{"formula": "BiSbI₆", "sg": "No. 5", "xc": "r2SCAN+rVV10", "computed Eg^dir [eV]": 2.27, "computed electronic band gap Eg with SOC included [eV]": 1.50}
{"formula": "La₂Mo₂O₉ (LAMOX)", "sg": "No. 1", "xc": "r2SCAN meta-GGA", "computed Eg^dir [eV]": 3.11}
{"formula": "CaGe(PO₄)₂", "sg": "No. 15", "xc": "r2SCAN meta-GGA", "computed Eg^dir [eV]": 5.45}
{"formula": "Fr₂LiGaAs₂", "sg": "No. 72", "xc": "r2SCAN+rVV10", "computed Eg^dir [eV]": 1.32, "computed electronic band gap Eg with SOC included [eV]": 1.24, "computed minimum direct band gap with spin-orbit coupling [eV]": 1.24}
{"formula": "Hf0.481Ti0.519Se2", "sg": "P-3m1", "case": "random alloy", "xc": "HSE06 hybrid DFT", "computed Eg^dir [eV]": 1.15}
{"formula": "S₈O (octasulfur monoxide)", "sg": "No. 29", "xc": "r2SCAN+rVV10", "computed Eg^dir [eV]": 2.54}
{"formula": "TlTeF5", "sg": "Pnma", "xc": "r2SCAN+rVV10", "computed Eg^dir [eV]": 5.32, "computed electronic band gap Eg with SOC included [eV]": 4.78}
{"formula": "I-copper tungsten sulfide", "xc": "r2SCAN+rVV10", "computed Eg^dir [eV]": 1.95, "computed electronic band gap Eg with SOC included [eV]": 1.59, "observed": "optical gap = 2.1 eV (roughly, at an unstated temperature, by diffuse reflectance, on a powder)"}
{"formula": "tetragonal silicon disulfide", "sg": "No. 122", "xc": "r2SCAN meta-GGA", "computed Eg^dir [eV]": 3.70}
{"formula": "Cd₄Te₃Se", "sg": "No. 215", "xc": "r2SCAN+rVV10", "computed Eg^dir [eV]": 1.02, "computed electronic band gap Eg with SOC included [eV]": 0.79}
{"formula": "BaAg₂SiSe₄", "sg": "No. 121", "xc": "r2SCAN+rVV10", "computed Eg^dir [eV]": 1.33}
{"formula": "RuSiGe (Ge content 50%)", "sg": "No. 198", "case": "random-alloy phase", "xc": "HSE06 hybrid DFT", "computed Eg^dir [eV]": 0.78, "computed band gap bowing parameter [eV]": 0.14, "observed": "undoped RuSi0.5Ge0.5 (alloy, P213): band gap = 0.2 eV (electrical transport)"}
{"formula": "CuMnBr₃", "sg": "No. 11", "xc": "r2SCAN+U+rVV10", "computed Eg^dir [eV]": 2.10}
{"formula": "AlWO₄", "sg": "No. 12", "xc": "r2SCAN meta-GGA", "computed Eg^dir [eV]": 1.45, "computed electronic band gap Eg with SOC included [eV]": 1.39}
{"formula": "Ca₃Ga₂P₄", "sg": "No. 15", "xc": "r2SCAN meta-GGA", "computed Eg^dir [eV]": 1.41}
{"formula": "SrTi(AsO₄)₂", "sg": "No. 12", "xc": "r2SCAN meta-GGA", "computed Eg^dir [eV]": 2.84}
{"formula": "LiCdI₃", "sg": "No. 12", "xc": "r2SCAN+rVV10", "computed Eg^dir [eV]": 2.99, "computed electronic band gap Eg with SOC included [eV]": 2.76}
{"formula": "Cu₂MgO₄", "sg": "No. 88", "xc": "r2SCAN meta-GGA", "computed Eg^dir [eV]": 1.01}
{"formula": "polar orthorhombic hafnium oxide", "sg": "No. 29", "xc": "r2SCAN meta-GGA", "computed Eg^dir [eV]": 5.16, "computed electronic band gap Eg with SOC included [eV]": 4.89, "observed": "HfO2 (phase not stated): smallest direct gap = 5.9 eV, band gap = 5.68 eV"}
{"formula": "double perovskite Sr₂CoTeO₆", "xc": "r2SCAN+U", "computed Eg^dir [eV]": 2.49, "computed electronic band gap Eg with SOC included [eV]": 2.49}
{"formula": "VSe (vanadium monoselenide)", "sg": "No. 194", "xc": "r2SCAN meta-GGA", "computed Eg^dir [eV]": 1.45}
{"formula": "alpha-Cu2P2O7", "sg": "C2/c", "xc": "r2SCAN meta-GGA", "computed Eg^dir [eV]": 1.63}
{"formula": "Ag2TeO3", "sg": "C2/m", "xc": "r2SCAN+rVV10", "computed Eg^dir [eV]": 2.20, "computed electronic band gap Eg with SOC included [eV]": 2.04}
{"formula": "CaFe₅O₇", "sg": "No. 63", "xc": "r2SCAN+U", "computed Eg^dir [eV]": 1.24}
{"formula": "Ba₂Bi₂O₅", "sg": "No. 14", "xc": "r2SCAN meta-GGA", "computed Eg^dir [eV]": 2.41, "computed electronic band gap Eg with SOC included [eV]": 2.21}
{"formula": "CoF₂ (cobalt(II) fluoride)", "sg": "No. 136", "xc": "r2SCAN+U", "computed Eg^dir [eV]": 3.86}
{"formula": "BaCu2SiSe4", "sg": "P3221", "xc": "r2SCAN meta-GGA", "computed Eg^dir [eV]": 1.56, "observed": "band gap = 2.62 eV (powder)"}